Compound  Symmetry  System  Method  Volume [Å³/atom]  experiment
hexagonal TiZnGa  P63/mmc  -  SOGGA  14.7  -
tetragonal RhAuCd2In2  P4mm  3 + 3 superlattice  HSE06  22.3  -
InSn  P-3m1  4 + 4 superlattice  LDA  25.4  -
MgZnSe2  P-421m  2 + 2 superlattice  r²SCAN  25.6  -
Ti6SnPb  P-3  3 + 3 superlattice  MACE-MPA-0 (machine-learned potential)  18.2  -
CsAlBiH  P3m1  -  PET-MAD-S 1.6 (machine-learned potential)  30.2  -
YLuCr2O8  I-4m2  1 + 1 superlattice  SevenNet-l3i5 (machine-learned potential)  13.3  -
tetragonal Ni2Al3  I4/mmm  -  BEEF-vdW  12.9  -
triclinic RbHSO3  P-1  -  r²SCAN  14.9  -
tetragonal Rh8CuNi  P4/nmm  2 + 2 superlattice  MACE-MPA-0 (machine-learned potential)  13.7  -
tetragonal MnFe3  P4/mmm  -  GGA-PBEsol  10.9  -
Ba3PtPd4Au4  P2  2 + 2 superlattice  HSE06  21.7  -
Fe3C  P6322  -  GGA-PBEsol  9.7  Fe3C (Pnma): volume 9.67 Å³/atom (140 K, diffraction)
B8 AlAs  -  -  LDA  17.7  AlAs (F-43m): volume 22.67 Å³/atom (diffraction)
tetragonal TaPd2Ni  I4/mmm  -  BEEF-vdW  14.8  -
Cs2Au2TeSe  C2/m  2 + 2 superlattice  r²SCAN  40.1  -
monoclinic Ba2AgIrS4  C2/m  1 + 1 superlattice  LDA  24.0  -
trigonal TiCrMo2C2N2  P3m1  1 + 1 superlattice  GGA-PBEsol  9.5  -
tetragonal Hf2CuPd  P4mm  1 + 1 superlattice  GGA-PBEsol  17.0  -
tetragonal RbTlK2Cd2O4  P4mm  1 + 1 superlattice  r²SCAN  22.3  -
tetragonal NbMoN  P4/nmm  -  GGA-PBEsol  12.2  -
orthorhombic Mg2Zn2S2SeTe  Pmm2  1 + 1 superlattice  r²SCAN  24.2  -
rhombohedral Ta4Nb2Mo3W3  R-3m  2 + 2 superlattice  GGA-PBEsol  17.2  -
monoclinic ZrTiSi4  C2/m  2 + 2 superlattice  GGA-PBEsol  15.1  -
orthorhombic Ti4In  Immm  -  GGA-PBEsol  17.5  -
trigonal Cr2Co2SiGe  P-3m1  2 + 2 superlattice  GGA-PBEsol  11.5  -
tetragonal SrCaTi2O6  P4/mmm  1 + 1 superlattice  GGA-PBEsol  11.6  -
rhombohedral CrMoGe2O4  R-3m  1 + 1 superlattice  GGA-PBEsol  11.7  -
orthorhombic AgCu  Cmmm  -  EAM (force field)  14.8  -
tetragonal Mg2LiY  P4/mmm  1 + 1 superlattice  WC  23.7  -
trigonal VCrN  P-31m  2 + 2 superlattice  r2SCAN+rVV10  9.8  -
TiRh4Cd2Al  P4/mmm  -  r²SCAN  15.1  -